Simulation summary

At the DFT (PBEsol) level, Sr3PbO4 in Amm2, orthorhombic (+4.5% biaxial strain in the (100) plane) shows a volume of 18.1 Å³ per atom. At the DFT (PBEsol) level, Zn4S3Te in P3m1 shows a volume of 21.2 Å³ per atom. According to optPBE-vdW, rock-salt TiN in Fm-3m, cubic (+1% biaxial strain in the (001) plane) has a volume of 9.8 Å³ per atom. Experimentally, unstrained TiN (Fm-3m) has a volume of 9.49 Å³/atom (diffraction). According to PET-OMAD-S+D3(BJ) (machine-learned potential), NaLiBe2P2 in P-3m1 has a volume of 14.2 Å³ per atom. According to r2SCAN meta-GGA, K2Na2Cd4BiAs3 in I4mm, tetragonal has a volume of 27.5 Å³ per atom. According to DFT-LDA, Sn2SSeTe2 in P3m1, trigonal has a volume of 25.9 Å³ per atom. According to DFT (PBEsol), SrCaIr4Ge4 in Cmmm (+1.5% biaxial strain in the (001) plane) has a volume of 18.5 Å³ per atom. At the DFT-LDA level, MgSe2 in Pnnm, orthorhombic shows a volume of 22.1 Å³ per atom. At the PET-OMat-S (machine-learned potential) level, Ag2ZnPbSe4 in I-42m (at 3 GPa) shows a volume of 26.4 Å³ per atom. At the PET-OMAD-S (machine-learned potential) level, AlB2-type HfB2 in P6/mmm, hexagonal (-3% uniaxial strain along [11-20]) shows a volume of 9.6 Å³ per atom. Measurements on unstrained HfB2 (P6/mmm) find a volume of 9.90 Å³/atom (diffraction). According to HSE06 hybrid DFT, YCo2SiP in I4mm, tetragonal has a volume of 14.1 Å³ per atom. According to HSE06 hybrid DFT, ilmenite (TiFeO3) has a volume of 10.4 Å³ per atom. Measurements on it find a volume of 10.53 Å³/atom (diffraction). At the DFT (PBEsol) level, CdRh2In in Fm-3m, cubic shows a volume of 16.0 Å³ per atom. According to rigid-ion Morse (force field), Ba2ZrTiO6 in Fm-3m, cubic has a volume of 13.7 Å³ per atom. At the HSE06 hybrid DFT level, V2WMo in Fm-3m, cubic shows a volume of 14.2 Å³ per atom. According to DFT (PBEsol), ScRhAu2 in I4/mmm, tetragonal has a volume of 16.3 Å³ per atom. According to DFT (PBEsol), Sr2LaRu3O9 in P-3m1, trigonal has a volume of 12.0 Å³ per atom. According to rev-vdW-DF2, LuSeF in P4/nmm, tetragonal has a volume of 16.8 Å³ per atom. At the DFT (PBEsol) level, NiAuIn in Imma, orthorhombic (+2% uniaxial strain along [010]) shows a volume of 18.1 Å³ per atom. At the r²SCAN+SOC level, CaYPtGa in Amm2, orthorhombic shows a volume of 23.5 Å³ per atom. According to PET-OMat-S (machine-learned potential), MgZnO2 in Pmmn, orthorhombic has a volume of 9.9 Å³ per atom. According to DFT (PBEsol), Ba2CuO3 in Immm, orthorhombic (+1.5% biaxial strain in the (001) plane) has a volume of 16.9 Å³ per atom. According to PET-OMat-S (machine-learned potential), Sn4AsIBr4 in Cm, monoclinic has a volume of 36.3 Å³ per atom. At the r²SCAN+D4 level, Li2CuP in F-43m, cubic shows a volume of 11.6 Å³ per atom. In experiments on Li2CuP (P-3m1), the volume is 13.68 Å³/atom (diffraction).